RbBi2 (Fd-3m): calculated and measured properties

Debye temperature: lab: 127 K (single crystal, calorimetric, low-temperature specific heat) | calculated: optB88-vdW 115 K; r²SCANh 109 K; HSE06 114 K; vdW-DF2 98.9 K; PBE 111 K; PBEsol 118 K; MACE-MPA-0 (machine-learned potential) 111.6 K; PET-OMat-S (machine-learned potential) 133.2 K; PET-OMAD-S (machine-learned potential) 127.5 K; r²SCAN 115 K; BEEF-vdW 110 K; revTPSS 122 K; BLYP 95.5 K; LDA 123 K
Superconducting temperature: lab: 4.25 K; 4.15 K (by magnetic susceptibility, on a polycrystal); 4.2 K (C15) | calculated: anisotropic Eliashberg theory in PBEsol 3.5 K; isotropic Eliashberg theory in PBEsol 3.4 K
Lattice constant a: lab: 9.609 Å (C15); 9.601 Å (C15 Cu2Mg type); 9.586 Å (cubic MgCu2-type Laves phase, time-of-flight neutron powder diffraction) | calculated: PBEsol 9.494 Å; LAK 9.837 Å; revPBE+D3 9.517 Å; r²SCAN 9.628 Å; rev-vdW-DF2 9.575 Å; HSE06 9.634 Å; optB88-vdW 9.617 Å; r²SCAN+D3 9.551 Å; AM05 9.532 Å; r²SCAN0 9.603 Å; LDA 9.376 Å; PBE0 9.634 Å; PBE 9.705 Å; revPBE 9.831 Å
Band gap: lab: 0 eV (a metal, no gap) | calculated: revPBE 0.00 eV; r²SCAN+rVV10 0.00 eV; PBEsol 0.00 eV; r²SCAN+D4 0.00 eV; AM05+SOC 0.00 eV; revPBE+D3(BJ) 0.00 eV; PBE 0.00 eV; SCAN 0.00 eV; PBE+D3 0.00 eV; LDA 0.00 eV; PBEsol+D3(BJ) 0.00 eV; revTPSS 0.00 eV; WC 0.00 eV; r²SCAN 0.00 eV
Electron-phonon coupling: lab: 0.82 (single crystal, by McMillan's formula, McMillan formula from measured Tc and calorimetric Debye temperature) | calculated: linear response in PBEsol 0.91